* CeGa (space group No. 63), (001) plane strained biaxially by -2%: rMS-RPBEl net magnetic moment 0.54 μB per atom
* BaLaTi2N5 (space group P4/mmm), +1.5% uniaxial strain along [001], other dimensions held: LDA density of states within about 0.2 eV of the Fermi level 0.610 states/eV per atom
* Hf3Pt (space group No. 223): SevenNet-l3i5 (machine-learned potential) shear modulus (Hill average) 33.64 GPa, Young's modulus (Hill average) 94.12 GPa, elastic constant C11 219.2 GPa, elastic constant C12 123.3 GPa, elastic constant C44 26.44 GPa, Poisson's ratio (Hill average) 0.399
* CuSnSb2 (space group I-42d), at 1.5 GPa: HSE06 calculated band gap 0.00 eV
* C4H8N10O8 (space group P-1): r²SCAN+D4 (remark: doubtful) mean electron effective mass 4.44 electron masses
* SiH3Cl (space group No. 36): HSE06+BSE binding energy of the lowest direct exciton 1.924 eV, energy of the lowest bright exciton 5.061 eV, refractive index at 589 nm with excitons 1.719
* Fe4TiSi3 (space group No. 123), (001) plane strained biaxially by -1%: MACE-MPA-0 (machine-learned potential) energy relative to the unstrained cell 3.203 meV/atom, mean in-plane stress, positive in tension -4.779 GPa
* WZr2S2Se4 (space group No. 156): r²SCAN+D3(BJ) formation energy -1.10 eV per atom
* Mo3RuCN (space group No. 44), uniaxial strain ∥ [100]: -0.5%: r²SCAN lattice constant a 4.145 Å, lattice constant b 4.185 Å, lattice constant c 8.298 Å, density 9.573 g/cm³, mean distance to the nearest neighbour 2.089 Å, shortest distance from Ru to its first shell of neighbours 2.089 Å
* BN (space group No. 160): PBEsol mean electron effective mass 0.50 electron masses
* Zr2OsCo (space group R-3m): PBEsol (remark: not the ground state) net magnetic moment 0.00 μB per atom
* beta-PbO: r²SCAN+rVV10 volume 19.2 Å³ per atom [observed: volume 19.30 Å³/atom (diffraction)]
* Sc3Au2Zn4 (space group No. 12): PBEsol formation energy -0.56 eV per atom
* MgLa2FeO6 (space group R-3): r²SCAN formation energy -3.02 eV per atom
* Ta3RhFe2Al3 (space group No. 189): PBEsol (remark: without LO-TO splitting) highest zone-center phonon frequency 391 cm⁻¹
* Mn5Co6Al (space group No. 65): PBEsol volume 11.1 Å³ per atom
* BaPtCdGa2 (space group I-4m2), -2.25% uniaxial strain along [110], other dimensions held: r²SCAN-L calculated band gap 0.00 eV
* C3H5N9 (space group No. 2), (001) plane strained biaxially by -1.5%: r²SCAN+D3(BJ) volume 9.4 Å³ per atom [observed: unstrained C3H5N9 (P-1): volume 9.92 Å³/atom (150 K, diffraction)]
* Ta2O5 (space group No. 55), uniaxial strain ∥ [100]: +1%: r²SCAN longest distance from O to its first shell of neighbours 2.049 Å
* Ga3Al2PSb4 (space group R3m), -3.6% uniaxial strain along [11-20]: PBEsol volume 26.6 Å³ per atom
* Ta3N5 (space group No. 63), uniaxial strain ∥ [100]: -3%: r²SCAN longest distance from N to its first shell of neighbours 2.270 Å, mean transverse strain 1.103 %
* CaIn2Se4 (space group No. 111): HSE06 mean electron effective mass 0.21 electron masses
* Sr2Hg2InGa5 (space group C2): r²SCAN+SOC density of states within about 0.2 eV of the Fermi level 0.282 states/eV per atom
* ordered Mg0.8Zn0.2Se0.2Te0.8 (space group No. 119), using the Cd4ZnSeTe4 cell parameters: HSE06 calculated smallest direct gap 2.647 eV
* BaAuCdGe2 (space group No. 119): LAK density of states within about 0.2 eV of the Fermi level 0.263 states/eV per atom
* CrV2ZnN (space group No. 123), using the CrFe2ZnN cell parameters: r²SCAN (remark: doubtful) density of states within about 0.2 eV of the Fermi level 0.846 states/eV per atom, shear modulus (Hill average) 92.03 GPa, Young's modulus (Hill average) 241.8 GPa, elastic constant C11 386.8 GPa, elastic constant C12 139.6 GPa, elastic constant C13 145.2 GPa
* Co3Si (space group No. 194): r²SCAN formation energy -0.18 eV per atom
* CoIn2Ni9 (space group No. 123): MACE-MPA-0 (machine-learned potential) volume 12.3 Å³ per atom
* NiCu4 (space group No. 139): LDA (VWN) density of states within about 0.2 eV of the Fermi level 0.522 states/eV per atom
* Cu2CrCl6 (space group No. 146): rev-vdW-DF2 net magnetic moment 0.22 μB per atom
* NaAuCl4 (space group No. 14): HSE06@PBE calculated band gap 2.74 eV
* Li6TaBiO8 (space group No. 42), uniaxial strain ∥ [010]: -2%: M06-HF calculated smallest direct gap 10.32 eV